Simulation summary

1. ZrTiO4 [Pmn21], (100) surface, 5.8 Å film: HSE06+D3(BJ) calculated direct band gap 5.803 eV [experimental value: bulk ZrTiO4 (alloy, Pbcn): band gap 3.65 eV (diffuse reflectance at room temperature)]